{"formula": "Pd2Pt2GeSi3", "sg": "No. 6", "xc": "PET-OMat-S (machine-learned potential)", "bulk modulus [GPa]": 149}
{"formula": "CaZnHf2O4F4", "sg": "No. 8", "xc": "SevenNet-0 (machine-learned potential)", "bulk modulus [GPa]": 104}
{"formula": "MgPb4SnSe4S2", "sg": "P2/m", "xc": "PET-OMAD-S (machine-learned potential)", "bulk modulus [GPa]": 52}
{"formula": "Sc4InN5", "sg": "I4/m", "xc": "PET-OMat-S (machine-learned potential)", "bulk modulus [GPa]": 183}
{"formula": "Sc5Al3N8", "sg": "No. 35", "xc": "PET-MAD-S 1.6+D3(BJ) (machine-learned potential)", "bulk modulus [GPa]": 220}
{"formula": "Ba3Sn2RuO9", "sg": "P-3m1", "xc": "SevenNet-0 (machine-learned potential)", "bulk modulus [GPa]": 137}
{"formula": "BaPbS2", "sg": "R-3m", "xc": "SevenNet-0 (machine-learned potential)", "bulk modulus [GPa]": 47}
{"formula": "CsSrCl3 (cesium strontium chloride)", "sg": "No. 63", "xc": "MACE-MPA-0 (machine-learned potential)", "bulk modulus [GPa]": 17}
{"formula": "NdMn6Si5Ge", "sg": "P6mm", "xc": "MACE-MPA-0 (machine-learned potential)", "bulk modulus [GPa]": 116}
{"formula": "Mg4SiGe", "sg": "No. 123", "xc": "PET-OMat-S (machine-learned potential)", "bulk modulus [GPa]": 60}
{"formula": "Se (selenium)", "sg": "No. 221", "xc": "PBE+D3", "bulk modulus [GPa]": 78, "expt.": "Se (phase not stated): bulk modulus 9.1 GPa (298 K, isothermal)"}
{"formula": "Zn5Se2Te3", "sg": "No. 160", "xc": "Stillinger-Weber (force field)", "bulk modulus [GPa]": 70}
{"formula": "Pt4AlGa7", "sg": "No. 215", "xc": "DFT-r2SCAN", "bulk modulus [GPa]": 138}
{"formula": "Ga3Te4", "sg": "No. 227", "xc": "PET-MAD-S 1.6 (machine-learned potential)", "bulk modulus [GPa]": 46}
{"formula": "Ta5Sb2As2", "sg": "No. 12", "xc": "PET-OMAD-S (machine-learned potential)", "bulk modulus [GPa]": 119}
{"formula": "SnCSi4", "sg": "No. 1", "xc": "PET-OMAD-S (machine-learned potential)", "bulk modulus [GPa]": 99}
{"formula": "Mn (manganese)", "sg": "No. 225", "xc": "PET-OMat-S (machine-learned potential)", "bulk modulus [GPa]": 75, "expt.": "Mn (I-43m): bulk modulus 131 GPa (powder, X-ray diffraction in a diamond anvil cell to 42 GPa)"}
{"formula": "NiAg2Al3", "sg": "P4/mmm", "xc": "PET-OMat-S (machine-learned potential)", "bulk modulus [GPa]": 103}
{"formula": "Cd4ZnS2Se3", "sg": "No. 44", "xc": "Stillinger-Weber (force field)", "bulk modulus [GPa]": 61}
{"formula": "Ta2VC3", "sg": "I4/mmm", "xc": "DFT-PBEsol", "bulk modulus [GPa]": 327}
{"formula": "CsSrBr2Cl", "sg": "No. 6", "xc": "DFT-PBEsol", "bulk modulus [GPa]": 17}
{"formula": "Hf2ZrS4Te2", "sg": "No. 12", "xc": "PBE+D3(BJ)", "bulk modulus [GPa]": 31}
{"formula": "Al5InP5As", "sg": "No. 146", "xc": "GFN1-xTB (tight binding)", "bulk modulus [GPa]": 68}
{"formula": "Al6AsP5", "sg": "No. 157", "xc": "SevenNet-l3i5 (machine-learned potential)", "bulk modulus [GPa]": 83}
{"formula": "Hg2ZnCdTe4", "sg": "I-42m", "xc": "Stillinger-Weber (force field)", "bulk modulus [GPa]": 45}
{"formula": "Ba3Pb7Ge2", "sg": "C2/m", "xc": "PET-OMAD-S (machine-learned potential)", "bulk modulus [GPa]": 31}
{"formula": "BaSr2Sn3O9", "sg": "P-3m1", "xc": "rigid-ion Morse (force field)", "bulk modulus [GPa]": 155}
{"formula": "WP2 (tungsten diphosphide)", "sg": "No. 187", "xc": "DFT-PBE", "bulk modulus [GPa]": 148, "expt.": "WP2 (Cmc21): bulk modulus 234 GPa (equation-of-state fit to compression data)"}
{"formula": "Ni3Sn2Sb2", "sg": "No. 12", "xc": "PET-OMat-S (machine-learned potential)", "bulk modulus [GPa]": 98}
{"formula": "TaNb3P4", "sg": "No. 5", "xc": "PET-MAD-S 1.6 (machine-learned potential)", "bulk modulus [GPa]": 170}
{"formula": "Mg2SnGeO6", "sg": "No. 146", "xc": "MACE-MPA-0 (machine-learned potential)", "bulk modulus [GPa]": 157}
{"formula": "NaAg3Li4S4", "sg": "No. 215", "xc": "PET-OMAD-S (machine-learned potential)", "bulk modulus [GPa]": 51}